Computed values

[r²SCAN+U] Ce2YbUO6 [P21/c]: calculated band-gap energy = 0.3 eV
[hybrid DFT (HSE06)] Hg4AsSeI [R3m]: calculated band-gap energy = 1.8 eV
[HSE06+D3] Cu2ZrCl6 [P-3]: calculated band-gap energy = 3.1 eV
[DFT (r2SCAN)] TcO2 [P42/mnm]: calculated band-gap energy = 0.0 eV
[DFT (r2SCAN)] sodium trichloride [R-3m]: calculated band-gap energy = 2.4 eV
[DFT (PBE)] Tl2SiS3 [P-1]: calculated band-gap energy = 2.5 eV
[hybrid DFT (HSE06)] Rb2AuRhBr6 [Fm-3m]: calculated band-gap energy = 0.4 eV
[hybrid DFT (HSE06)] wurtsalt ZnZrN2 [P3m1]: calculated band-gap energy = 3.2 eV
[hybrid DFT (HSE06)] zinc-blende ZnS [F-43m]: calculated band-gap energy = 3.3 eV [experiment: band gap 3.84 eV (β, zincblende)]
[r²SCAN+U] Fe5O4(BO3)2 [P1]: calculated band-gap energy = 1.4 eV
[DFT (PBE)] cesium platinide [Pnma]: calculated band-gap energy = 1.7 eV
[r²SCAN+U] NiMoO4 [Cmcm]: calculated band-gap energy = 3.6 eV [experiment: NiMoO4 (C2/m): band gap 2.0 eV]
[DD-r²SCANH with spin-orbit coupling] fergusonite YNbO4 [C2/c]: calculated band-gap energy = 6.1 eV [experiment: optical gap 4.1 eV (absorbance spectrum)]
[DFT (PBE)] wurtz-stannite Li2CdSnS4: calculated band-gap energy = 1.9 eV [experiment: band gap 3.26 eV (powder, diffuse reflectance)]
[DFT (r2SCAN)] ThCu2Sn2 [P4/nmm]: calculated band-gap energy = 0.0 eV
[hybrid DFT (HSE06)] Pd2S3Cl [C2/m]: calculated band-gap energy = 1.2 eV
[r²SCAN+rVV10] Rb2CuScF6 [Fm-3m]: calculated band-gap energy = 1.9 eV
[hybrid DFT (HSE06)] aluminum phosphate [P-3]: calculated band-gap energy = 7.6 eV [experiment: AlPO4 (phase not stated): optical gap 8.1 eV]
[r²SCAN+U+rVV10] SrMn2O4 [I41/a]: calculated band-gap energy = 2.6 eV
[hybrid DFT (HSE06)] KNaAu2O4 [P2/m]: calculated band-gap energy = 2.9 eV
[HSE06+D3] beta-potassium bismuth sulfide: calculated band-gap energy = 2.2 eV [experiment: band gap 1.55 eV (powder, diffuse reflectance)]
[DD-RSH-CAM] hexagonal lithium borohydride [P63mc]: calculated band-gap energy = 10.7 eV
[DD-r²SCANH with spin-orbit coupling] BaGe2S5 [Fd-3m]: calculated band-gap energy = 4.1 eV
[hybrid DFT (HSE06)] MgSc2O4 [Fd-3m]: calculated band-gap energy = 5.7 eV